1. trigonal TaNbC2 (P31m, No. 157), Nb_{i}^{0} defect, 36-atom cell: r2SCAN largest displacement of a host atom 1.383 Å
2. monoclinic Hf4Se5Te3 (Pm, No. 6), V_{Hf}^{0} defect (next to 3 Se and 3 Te), 24-atom cell: HSE06+D3(BJ) computed electronic gap between occupied and empty levels 0.000 eV
3. monoclinic O8 Ta2 Zn3 (C2/c), boron substitutional on zinc (site 2 of 2), 1 out of 6: r²SCAN+D3(BJ)-ATM (remark: doubtful: it includes the strain energy of another functional's geometry) substitution energy 1.11 eV
4. monoclinic Cd2Hg2S3Te (Pm, No. 6), Ga_{Hg} defect (next to 3 S and 1 Te), 1 in 8: r2SCAN cell length a 6.990 Å, b lattice parameter 4.325 Å, cell length c 7.375 Å, relative variation of the volume per atom -0.581 %
5. tetragonal AgBO2 (I-42d, No. 122), P_{O} defect, 1 in 16: PBEsol (remark: doubtful: the moment doesn't fit the electron count, so bands are partly filled on this k-mesh) total spin moment m_s of the cell 0.533 Bohr magnetons, maximum spin magnetic moment on a single atom 0.066 Bohr magnetons
6. Ti5Nb3C4 (Cm), neutral C vacancy (site 3 of 3), 24-atom cell: LDA density of states within about 0.4 eV of the Fermi energy 0.743 states/eV per atom
7. tetragonal LaGa6 (101) (P4/nbm, No. 125), 11.8 Å film: HSE12s density of states within about 0.2 eV of the Fermi energy 0.252 states/eV per atom
8. Mg3La2Zn3 (R3m), (11-20) surface, 7.5 Å film: WC density of states within about 0.2 eV of the Fermi energy 0.724 states/eV per atom
9. monoclinic Ga4Al3P3As4 (Cm, No. 8), H_{i}^{0} defect, 28-atom cell: HSE06 largest displacement of a host atom 0.497 Å
10. monoclinic Pb2SO4F2 (001) (C2/c, No. 15), 8.2 Å film: PBEsol CBM depth below vacuum 2.15 eV
11. hexagonal Y2AuCuSi2 (11-20) (P-6m2, No. 187), 8.3 Å film: PBEsol E_vac − E_F 3.92 eV
12. cubic Cs2KIrF6 (110) (Fm-3m, No. 225), 6.4 Å film: r²SCAN+SOC computed band-gap energy 2.43 eV
13. cubic MgPd2Sb (110) (Fm-3m, No. 225), 6.8 Å film: PBEsol E_vac − E_F 4.41 eV
14. monoclinic SrSeV2O8 (C2/m, No. 12): PBEsol (remark: doubtful: two programs disagree under PBEsol) optical constant k at λ = 589 nm 0.007, optical constant k at λ = 193 nm 1.684
15. monoclinic Ga3Al2P2As3 (Cm, No. 8), Zn_{Al} defect (site 2 of 2), 1 in 6: LDA (remark: doubtful: it includes the strain energy of another functional's geometry) substitution energy 1.48 eV
16. linzhiite (FeSi2), (110) face, 9.5 Å film: HISS E_vac − E_F 4.94 eV; vs experiment: FeSi2 (Cmce): work function = 4.7 eV (film, ultraviolet photoelectron spectroscopy)
17. orthorhombic Ca2Al3Ga5 (C222, No. 21): PBEsol mean bond length at the Ga site for 4-fold coordination 2.563 Å
18. tetragonal AgCuZn2 (100) (I-4m2, No. 119), 7.4 Å film: r2SCAN density of states within about 0.2 eV of the Fermi energy 0.297 states/eV per atom
19. VPd14Ga (P4/mmm), neutral Pd vacancy (site 3 of 5), 32-atom cell: r2SCAN mean outward displacement of first-shell atoms from the defect site -0.040 Å, largest displacement of a host atom 0.046 Å
20. trigonal Sr3Ta2TiO9 (P-3m1, No. 164), V_{O}^{0} defect (next to 1 Ta and 1 Ti), 30-atom cell: PBEsol+U density of states within about 0.4 eV of the Fermi energy 0.296 states/eV per atom
21. orthorhombic Ba6Mg2In (Fmmm, No. 69), V_{Ba}^{0} defect (next to 9 Ba, 1 In and 3 Mg), 27-atom cell: LDA density of states within about 0.4 eV of the Fermi energy 0.957 states/eV per atom
22. monoclinic CdCu2O3 (P2/m, No. 10): HSE03 computed band-gap energy 0.00 eV
23. orthorhombic Sr2CaP4 (010) (Fdd2, No. 43), 12.8 Å film: PBEsol E_vac − E_VBM 3.31 eV
24. hexagonal Bi2Si3O9 (P63/m, No. 176), Co_{Bi} defect, 1 in 4: HSE06 (remark: doubtful) computed largest spacing between adjacent energy levels near the Fermi level 2.535 eV
25. triclinic TiAgF6 (P-1, No. 2), Cu_{i}^{0} defect, 32-atom cell: PBEsol (remark: doubtful) total spin moment m_s of the cell 3 Bohr magnetons
26. hexagonal Pd5AuIn3 (P63/mcm, No. 193), V_{Pd}^{0} defect (11-fold site), 36-atom cell: HSE06 density of states within about 0.4 eV of the Fermi energy 0.293 states/eV per atom
27. orthorhombic Ga5Ge (010) (Cmmm, No. 65), 17.9 Å film: LDA (remark: doubtful: it includes the strain energy of another functional's geometry) γ_surf 0.81 J m⁻²
28. LaAuGa2Al4 (P4/mmm), Hg substituting for Ga, 1 in 8: WC density of states within about 0.4 eV of the Fermi energy 0.260 states/eV per atom
29. tetragonal K4InBr5 (001) (I4/m, No. 87), 9.8 Å film: r²SCAN+D4 E_vac − E_VBM 5.18 eV
30. tetragonal V2Mo (I4/mmm, No. 139): LDA (remark: doubtful: it includes the strain energy of another functional's geometry) formation energy -0.09 eV atom⁻¹
31. hexagonal CaY3 (10-11) (P63/mmc, No. 194), 8.5 Å film: HSE06 computed band-gap energy 0.00 eV
32. fcc Fe, Sb_{Fe} defect, 1 in 27: MS-PBEl (remark: doubtful: it includes the strain energy of another functional's geometry) substitution energy -0.05 eV